First-principles data

At the GGA-PBEsol level, Ga$_2$BP$_3$ [Cmc2$_1$, no. 36] shows a calculated band gap of 1.04 eV.
At the HSE06+D3 level, ScBrI$_2$ [C2/m, no. 12] shows a calculated band gap of 2.27 eV.
At the r²SCAN level, Zr3ZnIn2 [P4/mmm] shows a calculated band gap of 0.00 eV.
According to HISS, YLuO$_3$ [Pnma, no. 62] ((001) in-plane biaxial strain of +3%) has a calculated band gap of 6.76 eV.
According to DD-RSH-CAM, carbon dioxide (CO$_2$) [Cc, no. 9] has a calculated band gap of 12.33 eV.
At the LDA level, LiLuPdSn [F-43m] shows a calculated band gap of 0.46 eV.
According to HSE, TaInO$_2$ [R$\bar{3}$m, no. 166] has a calculated band gap of 0.00 eV.
According to optB86b-vdW, Ta$_6$Te$_3$S [Amm2, no. 38] (-3% axial strain in the [010] direction) has a calculated band gap of 0.00 eV.
At the HSE level, Rb$_2$TeCl$_2$Br$_4$ [I4/m, no. 87] shows a calculated band gap of 2.81 eV.
According to HSE06+D3(BJ), Bi2Sb2SSeTe4 [Cm] (+2% uniaxial strain along [001]) has a calculated band gap of 0.70 eV.
According to LMBJ, Zn$_3$BiClI$_2$ [Pm, no. 6] has a calculated band gap of 1.18 eV.
At the LDA level, ScZr$_3$C [Pm$\bar{3}$m, no. 221] shows a calculated band gap of 0.00 eV.
At the HISS level, NaH$_3$N$_3$C$_3$O$_3$Cl [R3m, no. 160] ((0001) in-plane biaxial strain of -1.5%) shows a calculated band gap of 7.27 eV.
At the PBEsol+SOC level, A15 iron ((001) in-plane biaxial strain of +2.4%) shows a calculated band gap of 0.00 eV. Experimentally, unstrained Fe (Im-3m) has a band gap of 0 eV (a metal, no gap).
At the LDA level, B$_2$NP [P$\bar{4}$m2, no. 115] (+2% strain along [001], no Poisson relaxation) shows a calculated band gap of 0.58 eV.
At the HSE12+SOC level, 1T-titanium diselenide shows a calculated band gap of 0.00 eV. Experiment gives it a band gap of 0.08 eV (1T, normal state (1x1x1), 300 K, ARPES).